First-principles data

Crystal	Symmetry	Case	Functional	Remark	Result	measured
Ti₇Ag	No. 225	-	MACE-MPA-0 (machine-learned potential)	-	minimum optical phonon frequency ω_min at the Γ point (imaginary modes negative) 42.39 cm-1	-
SnHfSc	No. 129	-	PET-MAD-S 1.6 (machine-learned potential)	without LO-TO splitting	top zone-centre optical mode 188 cm-1	-
P	No. 205	at 6 GPa	r2SCAN+D3(BJ)	-	volume per atom 13.4 Å^3/atom	P (Cmce) at ambient pressure: volume = 19.03 Å³/atom (293 K, diffraction)
SrAg4	I4/mmm	-0.8% biaxial strain in the (100) plane	PET-MAD-S 1.6 (machine-learned potential)	-	strain energy 0.366 meV per atom; mean in-plane stress (negative in compression) -0.334 GPa	-
TaCo2Ga	P4/mmm	-	WC	-	volume per atom 12.9 Å^3/atom	TaCo2Ga (Fm-3m): volume = 12.99 Å³/atom (diffraction)
U₃O₈	No. 63	-	r2SCAN	-	highest spin moment of any atom 0.877 μB; energy per atom referenced to the Cmmm structure -5.65 meV per atom	-
CuSrTe₂	No. 63	-	WC	doubtful: it includes the strain energy of another functional's geometry	E_f -0.74 eV atom⁻¹	-
α-Pd₃Nb	-	-	r2SCAN	-	calculated energy gap 0.00 eV	-
PtTaS₂Se₂	No. 10	-	r2SCAN+rVV10	-	electronic density of states near the Fermi level (within about 0.2 eV) 0.508 states/eV per atom	-
Ga₃PtMg₃Ge₂	No. 189	-	PET-MAD-S 1.6 (machine-learned potential)	-	minimum optical phonon frequency ω_min at the Γ point (imaginary modes negative) 49.72 cm-1	-
USbS	I4/mmm	-	PBEsol	-	E_f -0.84 eV atom⁻¹	-
MoTiHf₄	No. 38	-	N12	-	volume per atom 19.7 Å^3/atom	-
AlInTe₂	No. 8	+3% uniaxial strain along [100], other dimensions held	GAM	doubtful: it relaxed to a cell whose proportions differ from the given one's by over 8%	strain energy 3.068 meV per atom; tension-positive uniaxial stress 0.879 GPa	-
Co3Ga	Pm-3m	-1% biaxial strain in the (001) plane	WC	-	orbital moment of the most magnetic element 0.096 μB	-
mitrofanovite Pt₃Te₄	-	-	rev-vdW-DF2	-	electronic density of states near the Fermi level (within about 0.2 eV) 0.389 states/eV per atom	-
AlGa₃BSb₅	No. 160	-	r2SCAN	-	elastic stiffness coefficient c33 131.2 GPa; elastic stiffness coefficient c44 33.56 GPa; Voigt-Reuss-Hill Poisson ratio ν_VRH 0.242; hardness (Vickers, empirical estimate) 5.534 GPa; longitudinal wave velocity of the polycrystalline aggregate 4.510 km/s; v_t (polycrystal) 2.631 km/s	-
Fe₂SmC₂	No. 139	-	PET-OMat-S (machine-learned potential)	-	minimum optical phonon frequency ω_min at the Γ point (imaginary modes negative) 102.4 cm-1	-
Ge₃TeS₃Se₂	No. 156	-	rev-vdW-DF2	-	volume per atom 22.0 Å^3/atom	-
LiAg₃La₄	No. 25	-	r2SCAN	-	crystal density 6.367 g/cm³; avg. NN distance r_NN 3.034 Å; lattice parameter a 4.109 Å; length of lattice vector b 4.976 Å; lattice constant c 11.30 Å; ⟨d_NN⟩ (Ag site, 9-fold coordination) 3.197 Å	-
PbMgLi₂S₄	No. 82	-	HSE06	-	volume per atom 22.8 Å^3/atom	-
RuAgCu2	P2/m	-	r2SCAN	-	electronic density of states near the Fermi level (within about 0.2 eV) 0.405 states/eV per atom; average Fermi velocity 5.306 10⁵ m/s	-
Na₂GeN₂	No. 12	-	PBEsol	-	θ_D^el 287.8 K	-
KLaSeTe	No. 160	-	PET-OMat-S (machine-learned potential)	-	incompressibility 28 GPa	-
NiCoFe₁₄	No. 139	+2% biaxial strain in the (001) plane	rMS-RPBEl	-	magnetic moment 2.37 μB per atom	-
LiPt₃Sr₂As₄	No. 115	-	PBEsol	-	incompressibility 97 GPa	-
A15 AuNb₃	-	+1.5% uniaxial strain along [001]	rSCAN	-	electronic density of states near the Fermi level (within about 0.2 eV) 1.436 states/eV per atom	-
monoclinic tetrathiafulvalene (C₆H₄S₄)	-	+1.5% biaxial strain in the (001) plane	r2SCAN+D4	-	calculated lowest direct bandgap 1.514 eV	-
Al₂Ag₂S₃Te	No. 5	-0.8% uniaxial strain along [001]	MS-PBEl	-	calculated energy gap 1.95 eV	-
PbFeBa₂O₆	No. 225	-	PBEsol	not the ground state; without LO-TO splitting	top zone-centre optical mode 555 cm-1	-
CoFe₆Mn	No. 25	-	r2SCAN	-	electronic density of states near the Fermi level (within about 0.2 eV) 0.672 states/eV per atom; spin polarisation near the Fermi level -60.55 %; highest spin moment of any atom 3.371 μB	-
Cs₂GeCl₃Br	No. 107	-	LDA (VWN)	-	calculated energy gap 1.55 eV	-
AgLi₂AsI₆	No. 148	-	HSE06	-	calculated energy gap 2.48 eV	-